In experiments on ZrGeO4 (I41/a) at ambient pressure, the volume is 10.41 Å³/atom (diffraction). At the rigid-ion Morse (force field) level, zirconium germanate [P-4m2, no. 115] (at 3 GPa) shows a volume of 10.6 Å³/atom.
In the lab, unstrained SiC (R3m) shows a volume of 10.36 Å³/atom (diffraction). At the Tersoff (force field) level, 4H-SiC [P63mc] (+1% biaxial strain in the (10-10) plane) shows a volume of 10.3 Å³/atom.
As measured, LuBa2Cu3O6 (P4/mmm) has a volume of 14.55 Å³/atom (diffraction). According to PET-OMat-S (machine-learned potential), LuBa2Cu3O6 [P4/mmm, no. 123] has a volume of 15.0 Å³/atom.
At the DFT (PBE) level, Ag2CuSn [P21/m] shows a volume of 18.2 Å³/atom.
At the DFT (PBE) level, KScPb2O6 [Amm2, no. 38] (at 10 GPa) shows a volume of 14.4 Å³/atom.
At the PET-OMat-S (machine-learned potential) level, ZrTaTi2Si4 [Pmmm, no. 47] shows a volume of 15.9 Å³/atom.
At the DFT (PBE) level, La2CoCuSb4 [P-4m2, no. 115] shows a volume of 24.9 Å³/atom.
According to r2SCAN+rVV10, Zr2Ti4NbN7 [R-3m, no. 166] (+1.5% biaxial strain in the (0001) plane) has a volume of 10.6 Å³/atom.
At the MEAM (force field) level, Pt5Ni3 [Cmm2] shows a volume of 13.6 Å³/atom.
According to DFT (r2SCAN), RbKCl2 [P4/mmm, no. 123] has a volume of 33.9 Å³/atom.
When ZnS (P63mc) is measured, the volume is 19.81 Å³/atom (diffraction). According to DFT (PBE), wurtzite zinc sulfide has a volume of 20.1 Å³/atom.
According to DFT (PBEsol), ScGaN2 [P3m1] (at 5 GPa) has a volume of 12.4 Å³/atom.
According to DFT (PBEsol), WTaIrPt [Pmm2, no. 25] (at 4 GPa) has a volume of 15.1 Å³/atom.
According to SevenNet-l3i5 (machine-learned potential), SnSiO4 [Cmmm] has a volume of 10.1 Å³/atom.
Experimentally, unstrained PtSi (Pnma) has a volume of 14.95 Å³/atom (diffraction). According to DFT (PBE), MnP-type platinum silicide (-1.6% uniaxial strain along [001]) has a volume of 15.3 Å³/atom.
According to DFT (PBE), titanium orthosilicate [Fmmm, no. 69] (at 6 GPa) (remark: doubtful) has a volume of 20.4 Å³/atom.